DFT results

At the HSE06 level, a Ca substitutional on Rb in Rb2CdSnCl6 (space group R-3) (1 in 8) shows a computed largest eigenvalue gap in the neighborhood of the Fermi level of 3.018 eV and a computed highest occupied to lowest unoccupied eigenvalue gap of 0.000 eV.
According to HSE06, neutral P on the Ga site (site 1 of 2) in InGa2P3 (space group R3) (24-atom cell) has a computed largest eigenvalue gap in the neighborhood of the Fermi level of 0.626 eV and a computed highest occupied to lowest unoccupied eigenvalue gap of 0.597 eV.
According to PBEsol, an Al substitutional on Zn (next to 3 S and 1 Se) in ordered ZnS0.5Se0.25Te0.25 (space group Pm) (under -2.4% of biaxial strain in the (001) plane ({10-10} on the underlying hexagonal axes), 12.5% Al) has a computed largest eigenvalue gap in the neighborhood of the Fermi level of 0.262 eV and a computed highest occupied to lowest unoccupied eigenvalue gap of 0.000 eV.
At the optPBE-vdW level, an Ag substitutional on vanadium in ScVO4 (space group C2/c) (1 in 4) (remark: doubtful) shows a computed largest eigenvalue gap in the neighborhood of the Fermi level of 0.922 eV. In the lab, undoped ScVO4 (I41/amd) shows an optical gap of 3.49 eV (77 K, lowest band of the luminescence excitation spectrum).
At the HSE12 level, MgCd2SeTe2 (space group Cm) shows a computed largest eigenvalue gap in the neighborhood of the Fermi level of 2.140 eV and a computed highest occupied to lowest unoccupied eigenvalue gap of 2.140 eV.
At the vdW-DF-cx level, a S substitutional on O (site 2 of 4) in SrBi2O4 (space group C2/m) (12.5% S) shows a computed largest eigenvalue gap in the neighborhood of the Fermi level of 2.090 eV and a computed highest occupied to lowest unoccupied eigenvalue gap of 2.090 eV.
At the evGW@r²SCAN level, KIO3 (space group R3c) shows a computed largest eigenvalue gap in the neighborhood of the Fermi level of 5.524 eV and a computed highest occupied to lowest unoccupied eigenvalue gap of 5.524 eV. In experiments on KIO3 (P1), the optical gap is 4.02 eV (single crystal, 298 K, optical absorption edge).
At the HSE06 level, the neutral Cl self-interstitial in Cs4Au2HCl (space group P2/m) (32-atom cell) shows a computed largest eigenvalue gap in the neighborhood of the Fermi level of 1.339 eV and a computed highest occupied to lowest unoccupied eigenvalue gap of 0.000 eV.
At the HSE06 level, GaAl7N8 (space group Amm2) shows a computed largest eigenvalue gap in the neighborhood of the Fermi level of 4.336 eV and a computed highest occupied to lowest unoccupied eigenvalue gap of 4.336 eV.
At the DD-RSH-CAM level, CaBiO3 (space group R3) shows a computed largest eigenvalue gap in the neighborhood of the Fermi level of 4.034 eV and a computed highest occupied to lowest unoccupied eigenvalue gap of 4.034 eV.
According to PBEsol, a Sb substitutional on Ta (site 1 of 2) in SrTa4O11 (space group P6_322) (1 in 8) has a computed largest eigenvalue gap in the neighborhood of the Fermi level of 3.594 eV and a computed highest occupied to lowest unoccupied eigenvalue gap of 3.594 eV.
At the HSE06 level, an As substitutional on C in BaCF (space group C2/m) (1 in 8) shows a computed largest eigenvalue gap in the neighborhood of the Fermi level of 2.166 eV, a computed highest occupied to lowest unoccupied eigenvalue gap of 0.717 eV, a cell spin magnetic moment of 1 Bohr magnetons and a maximum spin magnetic moment on a single atom of 0.280 Bohr magnetons.
At the HSE06 level, a neutral vacancy on the Al sublattice (site 3 of 3) in In2GaAl3Sb6 (space group P1) (36-atom cell) shows a computed largest eigenvalue gap in the neighborhood of the Fermi level of 0.858 eV and a computed highest occupied to lowest unoccupied eigenvalue gap of 0.000 eV.
At the AM05 level, ordered PbSe0.375Te0.625 (space group P2/m) shows a computed largest eigenvalue gap in the neighborhood of the Fermi level of 0.430 eV and a computed highest occupied to lowest unoccupied eigenvalue gap of 0.430 eV.
At the GW (G0W0 from r²SCAN) level, SrSnO3 (space group C222_1) shows a computed largest eigenvalue gap in the neighborhood of the Fermi level of 4.086 eV and a computed highest occupied to lowest unoccupied eigenvalue gap of 4.086 eV. In the lab, SrSnO3 (Pnma) shows a band gap of 4.16 eV.
At the HSE06 level, a P substitutional on O in rutile SnO2 (space group P4_2/mnm) (3.12% P) shows a computed largest eigenvalue gap in the neighborhood of the Fermi level of 1.678 eV, a computed highest occupied to lowest unoccupied eigenvalue gap of 1.678 eV, a cell spin magnetic moment of 1 Bohr magnetons and a maximum spin magnetic moment on a single atom of 0.536 Bohr magnetons. As measured, undoped SnO2 (rutile, P42/mnm) has a band gap of 3.59 eV.
According to HSE06+D3(BJ), Al substituting for Cd in PbCdI4 (space group C2/m) (1 in 6) (remark: doubtful: a missing or small moment may come from starting with too little spin, or none) has a computed largest eigenvalue gap in the neighborhood of the Fermi level of 1.770 eV and a computed highest occupied to lowest unoccupied eigenvalue gap of 0.000 eV.
According to HSE06, a neutral vacancy on the Si sublattice in Hg4SiSe6 (space group Cc) (44-atom cell) has a computed largest eigenvalue gap in the neighborhood of the Fermi level of 0.829 eV and a computed highest occupied to lowest unoccupied eigenvalue gap of 0.829 eV.
At the HSE06 level, Ca2SnSe4 (space group Cmmm) (remark: doubtful) shows a computed largest eigenvalue gap in the neighborhood of the Fermi level of 1.216 eV.
At the HISS level, a Ge substitutional on Mg in Mg3N2 (space group Ia-3) (1 in 24) (remark: doubtful) shows a computed largest eigenvalue gap in the neighborhood of the Fermi level of 1.645 eV. As measured, undoped Mg3N2 (Ia-3) has a band gap of 2.8 eV.
At the HSE06 level, Hg2GeTe4 (space group I-4) shows a computed largest eigenvalue gap in the neighborhood of the Fermi level of 0.876 eV and a computed highest occupied to lowest unoccupied eigenvalue gap of 0.876 eV. Experiment gives it a band gap of 0.4 eV (polycrystal, Goldsmid-Sharp estimate from the measured Seebeck maximum).
At the HSE06 level, neutral Se on the Te site in ordered CdS0.625Se0.125Te0.25 (space group Pmm2) (32-atom cell) shows a computed largest eigenvalue gap in the neighborhood of the Fermi level of 1.330 eV and a computed highest occupied to lowest unoccupied eigenvalue gap of 1.330 eV.
At the HSE06+D3(BJ) level, a P substitutional on Sb (next to 3 Se and 3 Te) in Sb2Se2Te (space group R3m) (1 in 14) shows a computed largest eigenvalue gap in the neighborhood of the Fermi level of 0.519 eV and a computed highest occupied to lowest unoccupied eigenvalue gap of 0.519 eV.
According to r²SCANh, a Sn substitutional on Sc (4-fold site) in ordered Sc1.5Al1.5NO3 (space group C2/m) (1 in 6) has a computed largest eigenvalue gap in the neighborhood of the Fermi level of 0.780 eV, a computed highest occupied to lowest unoccupied eigenvalue gap of 0.500 eV, a cell spin magnetic moment of 0.997 Bohr magnetons and a maximum spin magnetic moment on a single atom of 0.259 Bohr magnetons.
At the HSE06 level, a F substitutional on O (next to 1 Ga and 2 Ta) in GaTaO4 (space group Cmmm) (1 in 16) shows a computed largest eigenvalue gap in the neighborhood of the Fermi level of 2.567 eV, a computed highest occupied to lowest unoccupied eigenvalue gap of 1.018 eV, a cell spin magnetic moment of 1 Bohr magnetons and a maximum spin magnetic moment on a single atom of 0.209 Bohr magnetons. Experiment gives undoped GaTaO4 (P2/c) a band gap of 4.61 eV (powder, diffuse reflectance).
According to HSE06, Mg substituting for In in rock-salt InN (space group Fm-3m) (1 in 16) has a computed largest eigenvalue gap in the neighborhood of the Fermi level of 0.978 eV and a computed highest occupied to lowest unoccupied eigenvalue gap of 0.000 eV. In the lab, InN (phase not stated) shows a band gap of 0.7 eV (298 K, low doping, approximate).
At the r2SCAN level, a neutral vacancy on the C sublattice (site 1 of 2) in Si5C3 (space group I-42m) (40-atom cell) shows a computed largest eigenvalue gap in the neighborhood of the Fermi level of 0.368 eV and a computed highest occupied to lowest unoccupied eigenvalue gap of 0.000 eV.
According to MS0, a neutral vacancy on the Mg sublattice (site 2 of 2) in Mg2CdSn3O6 (space group Cm) (48-atom cell) has a computed largest eigenvalue gap in the neighborhood of the Fermi level of 1.704 eV and a computed highest occupied to lowest unoccupied eigenvalue gap of 0.000 eV.
At the DD-RSH-CAM level, a Be substitutional on Sn in 4H-SnS2 (1 in 8) shows a computed largest eigenvalue gap in the neighborhood of the Fermi level of 2.334 eV and a computed highest occupied to lowest unoccupied eigenvalue gap of 2.334 eV. In the lab, undoped SnS2 (4-layer polytype, P63mc) shows a band gap of 2.22 eV (optical absorption).
At the PBEsol level, a neutral vacancy on the Zn sublattice in BeZnSe2 (space group P-4m2) (32-atom cell) (remark: doubtful: the moment doesn't fit the electron count, so bands are partly filled on this k-mesh) shows a computed largest eigenvalue gap in the neighborhood of the Fermi level of 2.227 eV and a computed highest occupied to lowest unoccupied eigenvalue gap of 0.000 eV.
At the HSE06 level, a Na substitutional on Al in C54 RuAl2 (3.12% Na) shows a computed largest eigenvalue gap in the neighborhood of the Fermi level of 0.430 eV and a computed highest occupied to lowest unoccupied eigenvalue gap of 0.000 eV. Measurements on undoped RuAl2 (Fddd) find a band gap of 0.3 eV (polycrystal, 95% dense, Arrhenius fit of resistivity above 500 K).
According to rVV10, TaCl4 (space group C2/m) (remark: doubtful) has a computed largest eigenvalue gap in the neighborhood of the Fermi level of 1.163 eV.